Calculated properties

## CsRb2K2LiBi2 [R-3m]
MACE-MPA-0 (machine-learned potential) results
average volume per atom: 43 A^3/atom

## HfTiNi2 [P21/m]
DFT-PBEsol results
average volume per atom: 15 A^3/atom

## SiC (carborundum) [P4_2/mnm]
GFN1-xTB (tight binding) results
average volume per atom: 12 A^3/atom
measured: SiC (R3m): volume = 10.33 Å³/atom (diffraction)

## Ag3AuIn8 [P422]
DFT-r2SCAN results
average volume per atom: 22 A^3/atom

## RuAl3 [P4_2/mnm]
TM results
average volume per atom: 17 A^3/atom

## Co8AlB3 [P422]
DFT-PBEsol results
average volume per atom: 9 A^3/atom

## Sc8Hf2Zr [P-1]
PET-OMat-S (machine-learned potential) results
average volume per atom: 24 A^3/atom

## Co2PdPt [P-1]
DFT-PBEsol results
average volume per atom: 13 A^3/atom

## MnCoPtGa [F-43m]
PET-OMat-S (machine-learned potential) results
average volume per atom: 14 A^3/atom

## TiCuAg3Al [Amm2]
EAM (force field) results
average volume per atom: 17 A^3/atom

## TaIrSi [Pnma]
PET-MAD-S 1.6 (machine-learned potential) results
average volume per atom: 15 A^3/atom
measured: volume = 14.64 Å³/atom (diffraction)

## Mg2C3 [Pnnm]
DFT (LDA) results
average volume per atom: 12 A^3/atom

## MgIn2CuAl3Ge2 [Amm2]
DFT-HSE06 results
average volume per atom: 19 A^3/atom

## V2Se3 [P-1]
DFT-r2SCAN results
remark: not the ground state
average volume per atom: 20 A^3/atom

## Au6Ag5Sn [C2/m]
DFT-r2SCAN results
average volume per atom: 18 A^3/atom

## Ta2RuRhGaAl [Amm2]
SevenNet-l3i5 (machine-learned potential) results
average volume per atom: 16 A^3/atom

## ScPt2Zn2Ga2 [R-3m]
DFT-r2SCAN results
average volume per atom: 16 A^3/atom

## Hf2Pt12AlGa [I4/mmm]
DFT-PBEsol results
average volume per atom: 15 A^3/atom

## Ru2IrO6 [P-3m1]
SevenNet-l3i5 (machine-learned potential) results
average volume per atom: 10 A^3/atom

## Hf2TiRu2NiGa2Al [Pm]
DFT-r2SCAN results
average volume per atom: 16 A^3/atom

## BaScAuTe3 [P21/m]
DFT-HSE06 results
average volume per atom: 31 A^3/atom

## LaPt4Al3 [C2/m]
DFT-PBEsol results
average volume per atom: 17 A^3/atom

## Zr2Ru3PdSi3 [Amm2]
MACE-MPA-0 (machine-learned potential) results
average volume per atom: 15 A^3/atom

## Ni3Fe [P4/mmm]
DFT-PBEsol results
average volume per atom: 11 A^3/atom
measured: Ni3Fe (Pm-3m): volume = 11.14 Å³/atom (diffraction)